DFT results

GaB3N3As (space group Pmm2) by PBE+D3(BJ) -> E_f -0.16 eV/atom
MoHfN2 (space group P-6m2), (0001) plane strained biaxially by +2% by DFT-PBE (remark: without LO-TO splitting) -> highest optical phonon frequency at Γ 511 cm-1
CoTiF6 (space group Fm-3m), on the lattice of CoZrF6 by r2SCAN+rVV10 (remark: doubtful: the run may have ended in a false, metastable or unconverged electronic or spin state) -> near-Fermi-level density of states (DOS, window half-width ≈ 0.2 eV) 0.946 states/eV per atom
B4 MgO, (11-20) plane strained biaxially by -1.5% by DFT-HSE06 -> calculated lowest direct bandgap 5.101 eV; vs experiment: unstrained MgO (NaCl type, Fm-3m): band gap 8.0 eV
TiHfPb2O6 (space group P4/mmm) by PBEsol+U (remark: doubtful) -> CBM effective mass 0.84 m_e
cubic GaN, pressurized to 10 GPa by DFT-PBEsol -> density 6.417 g cm⁻³, mean nearest-neighbor separation 1.916 Å, minimum pair distance r_min around Ga sites 1.916 Å; vs experiment: GaN (zincblende, F-43m) at ambient pressure: density 6.095 g/cm³
GaAlO3 (space group R3c), uniaxially strained by +1% along [0001], zero transverse strain by DFT-PBEsol -> mean nearest-neighbor separation 1.892 Å, d_min(O–first shell) 1.884 Å, longest center-to-vertex distance in the O coordination polyhedron 2.098 Å
W2TiVO8 (space group Immm), -1.2% biaxial strain in the (001) plane by PET-OMat-S (machine-learned potential) (remark: not the ground state; doubtful: it relaxed to a cell whose proportions differ from the given one's by over 8%) -> average volume per atom 11.3 Å³ per atom
NiIr11 (space group P-6m2), under uniaxial strain of -1.2% in the [1-100] direction by DFT-PBE -> near-Fermi-level density of states (DOS, window half-width ≈ 0.4 eV) 1.284 states/eV per atom, axial stress under uniaxial loading (tensile positive) -6.231 GPa
GaIn2NAs2 (space group P3m1) by DFT-r2SCAN (remark: without LO-TO splitting) -> highest optical phonon frequency at Γ 592 cm-1
Ti2CoZnCa6O12 (space group R32) by DFT-PBEsol -> highest spin moment of any atom 2.439 μB
Hf3Ge3N8 (space group R-3m) by DFT-PBE -> elastic stiffness c44 92.92 GPa, Voigt-Reuss-Hill Poisson ratio ν_VRH 0.260, aggregate compressional wave velocity VP 6.342 km s⁻¹, polycrystalline shear wave velocity 3.613 km s⁻¹, elastic Debye temperature θD 521.9 K
ordered In0.5Al0.5N (space group P3m1), (0001) plane strained biaxially by -2% by DFT-PBE -> calculated energy gap 0.83 eV; vs experiment: In0.5Al0.5N (alloy, wurtzite, P63mc): optical gap 2.56 eV (film, sputtered on sapphire, degenerate n-type 10^20-10^21 cm-3, Burstein-Moss shifted)
scheelite-type BaMoO4 (space group I41/a) by HSE06@PBE -> calculated lowest direct bandgap 5.866 eV; vs experiment: optical gap 4.3 eV (scheelite, powder, solid-state synthesis at 900 C, crystallite size 154 nm, UV-Vis absorption)
ReMoS4, two-dimensional (2D) nanosheet, isotropic in-plane strain of +1.6% by DFT-PBE -> near-Fermi-level density of states (DOS, window half-width ≈ 0.2 eV) 0.589 states/eV per atom, total energy per atom referenced to zero strain 3.841 meV atom⁻¹, average in-plane stress σ2D (+ tensile, − compressive) 1.028 N/m
CrScH2 (space group Pmmm) by DFT-PBE -> magnetic moment 0.54 μB/atom
Al3Ag (space group C2/m), initial symmetry C2/m by EAM (force field) -> average volume per atom 16.7 Å³ per atom
β-CuBr by AM05 (remark: without LO-TO splitting) -> highest optical phonon frequency at Γ 177 cm-1; vs experiment: CuBr (F-43m): highest zone-centre phonon 138 cm⁻¹ (single crystal, 80 K, Raman)
Si3CGe2 (space group Cm), (010) plane strained biaxially by -1% by DFT-PBEsol -> a-axis lattice constant 15.70 Å, unit cell dimension b 3.654 Å, unit-cell parameter c 7.287 Å, density 3.953 g cm⁻³, mean nearest-neighbor separation 2.101 Å, d_min(Ge–first shell) 2.267 Å
ordered Ge0.5Si0.5O2 (space group P21212) by DFT-PBEsol (remark: doubtful) -> hole effective mass mh* harmonically averaged over directions 1.003 m_e
NdLaBr4, sheet, +6% biaxial strain in its plane by PET-OMat-S (machine-learned potential) -> total energy per atom referenced to zero strain 63.13 meV atom⁻¹, average in-plane stress σ2D (+ tensile, − compressive) 3.275 N/m
LuTaO4 (space group P-4m2) by optB86b-vdW+U -> calculated lowest direct bandgap 2.814 eV
CdZnSSe (space group Pmm2) by DFT (LDA) -> average volume per atom 22.8 Å³ per atom
hexagonal LiO (space group P63/mmc), uniaxially strained by +1.6% along [11-20], zero transverse strain by DFT-PBE (remark: without LO-TO splitting) -> highest optical phonon frequency at Γ 798 cm-1; vs experiment: unstrained LiO (P63/mmc): highest zone-centre phonon 790 cm⁻¹ (powder, Raman)
InBN2 (space group Amm2) by vdW-DF-C09 (remark: doubtful: it includes the strain energy of another functional's geometry) -> E_f -0.42 eV/atom
Al6W2Nb (space group C222) by DFT-r2SCAN -> average volume per atom 15.6 Å³ per atom
B4P2AsSb (space group Pmm2), +2% uniaxial strain along [001] by GFN1-xTB (tight binding) -> calculated lowest direct bandgap 1.225 eV
MgGeN2 (space group P3m1) by DFT-PBEsol -> a-axis lattice constant 3.213 Å, unit-cell parameter c 5.383 Å, density 4.311 g cm⁻³, mean nearest-neighbor separation 1.884 Å, longest center-to-vertex distance in the N coordination polyhedron 2.151 Å; vs experiment: MgGeN2 (Pna21): density 4.41 g/cm³ (X-ray density, X-ray powder diffraction)
baddeleyite-type HfO2 by revTPSS -> calculated energy gap 4.09 eV; vs experiment: band gap 6.0 eV (monoclinic, approximate)
NbWS2Te2 (space group P-6m2) by PBE+D3(BJ) -> E_f -0.60 eV/atom
Mn2YSi2 (space group I4/mmm) by LAK -> magnetic moment 0.88 μB/atom
rock-salt SnS (space group Fm-3m) by DFT-PBE -> average volume per atom 25.4 Å³ per atom; vs experiment: volume 24.39 Å³/atom (diffraction)